First-principles data

monoclinic TaO(PO4) [C2/c, monoclinic] was studied in GGA-PBEsol, where its computed direct gap Eg^dir equals 3.68 eV. Within r²SCAN, cubic magnesium thallium hydride (MgTlH3) [Pm-3m, cubic] is found to have a computed direct gap Eg^dir of 3.42 eV. Within HSE, rhombohedral rubidium indium bromide (RbInBr3) [R-3, rhombohedral] is found to have a computed direct gap Eg^dir of 2.26 eV. monoclinic thallium gallium sulfide (TlGaS2) [C2/c, monoclinic] was studied in HSE, where its computed direct gap Eg^dir equals 2.82 eV, its ρ_calc equals 5.12 g/cm^3 and its E_hull (compound itself excluded from the hull) equals 31 meV atom⁻¹. Experiment gives TlGaS2 (monoclinic, C2/c) a smallest direct gap of 2.62 eV (single crystal, low temperature, exciton peak plus estimated exciton binding energy, exciton absorption). Within HSE, trigonal lead vanadium oxide (PbV2O6) [P-31m, trigonal] is found to have a computed direct gap Eg^dir of 1.64 eV. Measurements on PbV2O6 (Pnma) find a band gap of 2.6 eV. Within HSE, orthorhombic NbO2Cl [Ama2, orthorhombic] is found to have a computed direct gap Eg^dir of 3.84 eV. Within HSE, CdAl2Se4 [Fd-3m] is found to have a computed direct gap Eg^dir of 2.47 eV, a ρ_calc of 5.01 g/cm^3 and an E_hull (compound itself excluded from the hull) of 46 meV atom⁻¹. Measurements on it find a density of 5.13 g/cm³ (spinel, high-pressure phase, made at 4.5 GPa and 400 C, X-ray density). Measurements on CdAl2Se4 (I-4) find a band gap of 3.08 eV (13 K, optical energy gap). Within HSE, monoclinic potassium vanadium bromide (KVBr6) [C2/c, monoclinic] is found to have a computed direct gap Eg^dir of 1.01 eV. Within HSE, monoclinic indium bromide (InBr3) [C2/m, monoclinic] is found to have a computed direct gap Eg^dir of 3.76 eV. Within r²SCAN, tetragonal rubidium lithium magnesium fluoride (RbLiMg2F6) [P4/mmm, tetragonal] is found to have a computed direct gap Eg^dir of 7.84 eV. Within r2SCAN+D4, SiHClF6 [P1] is found to have a computed direct gap Eg^dir of 3.74 eV. Within HSE, chalcopyrite AgInTe2 is found to have a computed direct gap Eg^dir of 0.95 eV. Experiment gives AgInTe2 (I-42d) a smallest direct gap of 1.12 eV (300 K, absorption). Within HSE, trigonal silver platinum selenide (AgPt2Se3) [P-3m1, trigonal] is found to have a computed direct gap Eg^dir of 0.67 eV. Li2MgGeO4 [C2/m] was studied in HSE, where its computed direct gap Eg^dir equals 5.67 eV. As measured, Li2MgGeO4 (orthorhombic Pmn2_1, Pmn21) has a band gap of 5.47 eV (powder, 300 K, diffuse reflectance spectroscopy). cubic lithium silver antimonide (Li2AgSb) [F-43m, cubic] was studied in HSE, where its computed direct gap Eg^dir equals 0.90 eV. monoclinic samarium titanium oxide (Sm2Ti2O7) [P21, monoclinic] was studied in HSE (remark: 4f levels left out), where its computed direct gap Eg^dir equals 4.61 eV. In experiments on Sm2Ti2O7 (pyrochlore, Fd-3m), the optical gap is 3.8 eV (powder, 298 K, direct, UV-visible absorption Tauc plot). Within r2SCAN+rVV10, cubic KBF4 [F-43m, cubic] is found to have a computed direct gap Eg^dir of 7.84 eV. Within HSE, NaZnP [P63/mmc] is found to have a computed direct gap Eg^dir of 2.03 eV. Within HSE, monoclinic zinc selenide (ZnSe7) [C2, monoclinic] is found to have a computed direct gap Eg^dir of 2.23 eV. trigonal CaB6N6Cl2 [P3, trigonal] was studied in HSE, where its computed direct gap Eg^dir equals 4.83 eV. Ca2PdTiO6 [R3] was studied in HSE, where its computed direct gap Eg^dir equals 3.44 eV. Within HSE, ilmenite-type ZnGeO3 is found to have a computed direct gap Eg^dir of 4.62 eV. Na2LiSb [P63/mmc] was studied in GGA-PBE, where its computed direct gap Eg^dir equals 0.69 eV. Within HSE, monoclinic Cd2Ta(BO3)3 [C2/c, monoclinic] is found to have a computed direct gap Eg^dir of 4.74 eV. Within HSE, LaInO3 [R3c] is found to have a computed direct gap Eg^dir of 4.38 eV, a ρ_calc of 7.01 g/cm^3 and an E_hull (compound itself excluded from the hull) of 31 meV atom⁻¹. rhombohedral potassium phosphide (K3P11) [R32, rhombohedral] was studied in HSE, where its computed direct gap Eg^dir equals 2.65 eV. orthorhombic barium aluminum fluoride (BaAlF5) [P212121, orthorhombic] was studied in r²SCAN, where its computed direct gap Eg^dir equals 8.70 eV. orthorhombic LiCN [Pmmn, orthorhombic] was studied in HSE, where its computed direct gap Eg^dir equals 6.57 eV. Within HSE, cubic Cd2Ta2O6Se [Fd-3m, cubic] is found to have a computed direct gap Eg^dir of 5.00 eV and a computed Eg (with SOC) of 4.66 eV. Within GGA-PBEsol, orthorhombic rubidium sodium magnesium fluoride (RbNa3Mg4F12) [Cmcm, orthorhombic] is found to have a computed direct gap Eg^dir of 6.57 eV. Within r²SCAN, CaGa2SiO6 [P21] is found to have a computed direct gap Eg^dir of 3.83 eV. orthorhombic cesium bismuth oxide (Cs3BiO4) [Pnma, orthorhombic] was studied in HSE, where its computed direct gap Eg^dir equals 3.63 eV.